DFT results

orthorhombic Ti3PdAl2(100) surface (Cmmm, No. 65), 5.7 Å film by HLE17 => density of states within about 0.2 eV of the Fermi energy 1.358 states/eV per atom
hexagonal CsRbMn2Br6 (P-6m2, No. 187) by r2SCAN+rVV10 (remark: not the ground state) => maximum local spin moment 4.582 μB, alloy formation enthalpy from the P63/mmc parent compounds CsMnBr3 and RbMnBr3 1.078 meV per atom
tetragonal Mn2Hg5(100) surface (P4/mbm, No. 127), 14.6 Å film by HSEsol => net magnetic moment μ 1.28 μB per atom
LaH2Cl, neutral Cl vacancy in a sheet, 72-atom cell, from the pure elements by DFT (PBEsol) => defect formation enthalpy ΔHf 4.16 eV
tetragonal Ni3In(100) surface (I4/mmm, No. 139), 5.7 Å film by DFT (PBEsol) => average distance from each atom to its closest neighbor 2.504 Å, vertical distance between the film's topmost and bottommost nuclei 4.184 Å, smallest interatomic separation 2.452 Å
rhombohedral Ge2O3 (R-3, No. 148), isolated sheet, 2 layers by r2SCAN+rVV10 => cleavage energy Ecl 0.28 J m-2
monoclinic AgAu3Sn (C2/c, No. 15) by r2SCAN meta-GGA (remark: doubtful: it includes the strain energy of another functional's geometry) => enthalpy of formation -0.02 eV/atom
BaMg2AgSi (I4mm), neutral Si-on-Ag antisite, 25-atom cell, from the pure elements by r2SCAN meta-GGA => defect formation enthalpy ΔHf -0.43 eV
ScTiCo2 (P4/mmm), (110) surface, 4.2 Å film by PBEsol+DMFT => calculated VBM–CBM gap 0.00 eV
rhombohedral RbLaSe2(11-20) surface (R-3m, No. 166), 4.4 Å film by HSEsol => ionization energy 5.42 eV
rhombohedral Ca4N2ClI(11-20) surface (R-3m, No. 166), 7.4 Å film by SOGGA => electron affinity (EA) 1.96 eV
orthorhombic ScPdGa(001) surface (Pnma, No. 62), 7.5 Å film by DFT (PBEsol) => surface energy 1.92 J m-2
trigonal Sn2TeS6 (P-31m, No. 162), phosphorus substituting for sulfur (P_S), 1 in 18 by r2SCAN+D3(BJ) => cell parameter a 6.411 Å, c-axis lattice parameter 5.914 Å, average nearest-neighbor distance at the 3-coordinate dopant site 2.581 Å, change in average atomic volume -1.265 %
In2Ge2O7 (Fd-3m), Pt substituting for In, 1 in 8 by r2SCAN+rVV10 => substitutional energy 4.59 eV
monoclinic In5P2As3 (Cm, No. 8), neutral phosphorus on the indium site (P_In) (site 2 of 5), 30-atom cell, from the pure elements by MACE-MPA-0 (machine-learned potential) => defect formation enthalpy ΔHf 1.83 eV
trigonal Pt3Pd2Zn4 (P-3m1, No. 164) by HSE06 hybrid DFT => calculated VBM–CBM gap 0.00 eV
rhombohedral NaScIn2Cl6 (R3, No. 146), mercury substituting for indium (Hg_In) (site 2 of 2), 1 in 8 by DFT (PBEsol) => total magnetization of the cell 1 μB, maximum local spin moment 0.404 μB
rhombohedral HgZn3S3Te (R3m, No. 160), neutral sulfur vacancy (V_S) (site 1 of 3), 32-atom cell by HSE06 hybrid DFT (remark: doubtful: the k-mesh, or the interpolation on it, may be too coarse) => total magnetization of the cell 0.500 μB, maximum local spin moment 0.054 μB
TiZnBi, (001)-cut slab, about 14 Å thick ({001} on the underlying tetragonal axes), with Sn for the outermost Bi by r2SCAN meta-GGA => density of states within about 0.2 eV of the Fermi energy 0.493 states/eV per atom
monoclinic Fe5Ni(010) surface (C2/m, No. 12), 3.6 Å film by PBEsol+DMFT (remark: not the ground state) => largest long-lived d-shell local moment in the paramagnetic state 2.385 μB, instantaneous d-shell moment (maximum over sites) 2.680 μB
GaS (Cmcm) by rev-vdW-DF2 => mean atomic volume 21.8 Å³ per atom; vs measured: GaS (P63/mmc): volume 21.57 Å³/atom (diffraction)
TaIr2, (010)-cut slab, about 12 Å thick by vdW-DF2 => density of states within about 0.2 eV of the Fermi energy 0.658 states/eV per atom
orthorhombic CdZnS2(110) surface (Pmn21, No. 31), 13.7 Å film by HSE06 hybrid DFT => surface energy 0.35 J m-2
trigonal HfWN(11-20) surface (P3m1, No. 156), 4.7 Å film by r2SCAN+D3(BJ) => surface energy 2.72 J m-2
monoclinic Ba4Te3SeS4 (Cm, No. 8) by r2SCAN+D3(BJ) (remark: doubtful: the cell and its end members may not have kept one structure) => alloy formation enthalpy from the Cmcm parent compounds BaSeS and BaTeS 2.114 meV per atom
monoclinic Pb3Sn2S2Te3(010) surface (Cm, No. 8), 8.7 Å film by PET-OMAD-S (machine-learned potential) => surface energy 0.29 J m-2
WSeTe (Pmmn), P substituting for Se, 1 in 8 by HSE06 hybrid DFT => calculated electronic gap between occupied and empty levels 0.000 eV
tetragonal Zr2TiO6(101) surface (P42/mnm, No. 136), 8.5 Å film by rigid-ion Morse (force field) => surface energy 2.65 J m-2
tetragonal Sc2NbPt9 (P4/mmm, No. 123) by r2SCAN meta-GGA => cell parameter a 3.977 Å, c-axis lattice parameter 11.94 Å
hexagonal HfPo (P63/mmc, No. 194) by WC => mean atomic volume 25.0 Å³ per atom; vs measured: volume 23.95 Å³/atom (diffraction)
monoclinic Rb6Tl3As2P (C2, No. 5) by PBEsol+D3 (remark: doubtful: it includes the strain energy of another functional's geometry) => alloy formation enthalpy from the Amm2 parent compounds Rb2TlAs and Rb2TlP 0.335 meV per atom
cubic LiZrRhPb (F-43m, No. 216) by r2SCAN+SOC => hole effective mass (harmonic mean over directions) 0.896 m₀